{"formula": "CoNiGeSi", "sg": "Pmm2", "case": "-2.25% uniaxial strain along [100]", "xc": "SevenNet-l3i5 (machine-learned potential)", "V/N [Å3/atom]": 12.2}
{"formula": "Cu2ZrP2", "sg": "P-3m1", "case": "+1.6% biaxial strain in the (0001) plane, other dimensions held", "xc": "LDA", "DOS within ~0.2 eV of EF [states/eV per atom]": 0.136, "total energy per atom referenced to zero strain [meV atom⁻¹]": 8.135, "avg. in-plane stress (+ = tension) [GPa]": 5.334}
{"formula": "copper scandium oxide", "sg": "P4/mmm", "xc": "SCAN", "V/N [Å3/atom]": 10.4, "expt.": "CuScO2 (P63/mmc): volume 12.74 Å³/atom (290 K, diffraction)"}
{"formula": "Si4C3Ge", "sg": "Cm", "xc": "GGA-PBE", "V/N [Å3/atom]": 12.6}
{"formula": "potassium metaniobate", "sg": "C2/m", "xc": "HSE06+D3(BJ)", "calculated band gap Eg [eV]": 5.01}
{"formula": "ordered NaMnAs0.5Sb0.5", "sg": "P4mm", "case": "-2.4% strain applied along the [110] axis", "xc": "GGA-PBEsol", "V/N [Å3/atom]": 20.6}
{"formula": "InAlSb2", "sg": "P-4m2", "xc": "r²SCAN", "V/N [Å3/atom]": 32.2}
{"formula": "RuCo2Si6", "sg": "Immm", "case": "at 10 GPa", "xc": "GGA-PBEsol", "lattice parameter a [Å]": 3.717, "length of lattice vector b [Å]": 5.536, "cell length c [Å]": 11.04, "density [g/cm³]": 5.661, "mean nearest-neighbour distance [Å]": 2.283, "minimum distance from Ru to its nearest neighbors [Å]": 2.395}
{"formula": "ordered W0.5Mo0.5Se1.75Te0.25", "sg": "Pm", "case": "+2% (001) biaxial strain, out-of-plane dimension fixed", "xc": "GFN1-xTB (tight binding)", "total energy per atom referenced to zero strain [meV atom⁻¹]": 7.991, "avg. in-plane stress (+ = tension) [GPa]": 3.172}
{"formula": "KCo2Ga9", "sg": "P6/mmm", "xc": "MACE-MPA-0 (machine-learned potential)", "formation energy per atom [eV atom⁻¹]": -0.24}
{"formula": "ScAlO3", "sg": "C2/m", "case": "-3% uniaxial strain along [010]", "xc": "GGA-PBE", "V/N [Å3/atom]": 10.5, "expt.": "unstrained ScAlO3 (Pnma): volume 9.30 Å³/atom (diffraction)"}
{"formula": "monoclinic aluminum orthoniobate", "case": "+1% strain applied along the [100] axis", "xc": "PET-OMat-S+D3(BJ) (machine-learned potential)", "total energy per atom referenced to zero strain [meV atom⁻¹]": 0.829, "σ (uniaxial, tension positive) [GPa]": 2.174}
{"formula": "HfSnSe2S2", "case": "sheet, -0.8% uniaxial strain in its plane, at right angles to a shortest lattice vector", "xc": "HSE", "remark": "doubtful", "conduction band minimum below the vacuum level [eV]": 6.21}
{"formula": "MgCdZnO3", "sg": "P3m1", "case": "(11-20) in-plane biaxial strain of -2%", "xc": "HSE06@PBE", "calculated band gap Eg [eV]": 2.81}
{"formula": "TiGeO4", "sg": "P21/c", "case": "same cell size and shape as SnGeO4", "xc": "GGA-PBE", "me* [mₑ]": 1.40}
{"formula": "NaMgP", "sg": "P63mc", "case": "+2.25% (0001) biaxial strain, out-of-plane dimension fixed", "xc": "GGA-PBE", "calculated band gap Eg [eV]": 0.96}